[DFT (r2SCAN)] Nb2O8Pb3 [R-3m, rhombohedral]: volume = 16 Å³ per atom
[hybrid DFT (HSE06)] MoS4Sr [I4_1/amd, tetragonal], (001) biaxial strain, ε = +1.5%: volume = 30 Å³ per atom
[HSE12s] CuFe7 [Fm-3m, cubic]: volume = 13 Å³ per atom
[hybrid DFT (HSE06)] AlO4W [C2/m, monoclinic], (001) biaxial strain, ε = +2.4%: volume = 10 Å³ per atom; vs experimental value: unstrained AlO4W (C2/m): volume 9.78 Å³/atom (diffraction)
[HSE03] BC2Sc2Ta2 [P1, triclinic]: volume = 14 Å³ per atom
[vdW-DF2] Fe5Mn2Pt [P4mm, tetragonal]: volume = 13 Å³ per atom
[hybrid DFT (HSE06)] ordered MgSi0.5Ge0.5PAs [C2, monoclinic], C2 ordered phase, 67% dissimilar pairs: volume = 23 Å³ per atom
[DFT (PBEsol)] CoCu3Sn4 [P-3m1, trigonal]: volume = 18 Å³ per atom
[EAM (force field)] C15 Co2Zr [Fd-3m, cubic], (001) biaxial strain, ε = +0.5%: volume = 14 Å³ per atom; vs experimental value: unstrained Co2Zr (Fd-3m): volume 13.89 Å³/atom (diffraction)
[DFT (PBEsol)] tetragonal InTe2Tl [I4/mcm, tetragonal]: volume = 31 Å³ per atom; vs experimental value: volume 32.28 Å³/atom (diffraction)
[MACE-MPA-0 (machine-learned potential)] AgIn4Ni [P4/mmm, tetragonal], (001) biaxial strain, ε = +1.5%: volume = 22 Å³ per atom
[DFT (PBEsol)] Ba2Mn3O2Sb2 [I4/mmm, tetragonal]: volume = 19 Å³ per atom